Relaxed structures from a DFT study of interstitial Zn in Sb2S3 (Pnma)

They can include metastable forms and reference structures, such as a clean host or a free molecule. Learned potentials proposed many of the starting structures, and made any amorphous part.

A periodic cell (S36Sb24Zn), relaxed in DD-RSH-CAM with forces of up to 0.16 eV/Å left:
61
Lattice="0 0 -11.2231 0 -11.4668 0 -11.522 0 0" pbc="T T T"
Sb -11.497 -10.275 -11.216
Sb -3.794 -10.294 -11.199
Sb -1.834 -6.934 -10.46
Sb -9.54 -6.912 -10.417
Sb -5.723 -6.947 -10.407
S -9.61 -1.308 -10.264
S -5.857 -1.513 -10.212
S -1.692 -1.393 -10.2
S -1.862 -9.191 -9.491
S -9.56 -9.156 -9.442
S -5.717 -9.203 -9.445
Sb -4.812 -3.742 -9.434
Sb -11.403 -2.463 -9
Sb -7.768 -2.445 -9.02
S -3.749 -6.356 -8.699
S -11.486 -6.254 -8.704
S -7.627 -6.271 -8.683
Zn -3.093 -2.108 -8.483
S -7.703 -0.524 -7.373
S -11.455 -0.516 -7.317
Sb -7.619 -8.261 -7.166
Sb -11.459 -8.23 -7.153
S -3.827 -0.334 -7.198
Sb -3.766 -8.301 -7.029
S -1.916 -3.265 -6.611
S -9.555 -3.406 -6.478
S -5.784 -3.388 -6.545
S -9.536 -7.161 -5.927
S -5.692 -7.159 -5.907
S -1.848 -7.145 -5.881
Sb -5.701 -1.101 -5.665
Sb -9.608 -1.104 -5.65
Sb -1.908 -1.074 -5.497
Sb -7.652 -4.516 -4.908
Sb -3.776 -4.465 -4.859
Sb -11.46 -4.514 -4.801
S -11.503 -9.96 -4.508
S -7.642 -9.967 -4.525
S -3.818 -9.911 -4.479
S -3.821 -2.215 -3.872
S -0.002 -2.27 -3.829
S -7.652 -2.358 -3.739
Sb -9.566 -8.92 -3.263
Sb -5.756 -8.899 -3.213
Sb -1.874 -8.872 -3.204
S -5.683 -5.17 -3.165
S -9.629 -5.188 -3.124
S -1.909 -5.103 -3.074
S -9.541 -10.906 -1.759
Sb -5.86 -3.149 -1.769
S -5.721 -10.928 -1.739
S -1.881 -10.907 -1.746
Sb -9.592 -3.19 -1.628
Sb -1.82 -3.132 -1.506
S -3.803 -8.061 -0.962
S -11.454 -8.011 -0.974
S -7.639 -8.018 -0.952
S -3.824 -4.368 -0.441
S -7.681 -4.265 -0.395
S -11.485 -4.28 -0.286
Sb -7.648 -10.282 -0.008
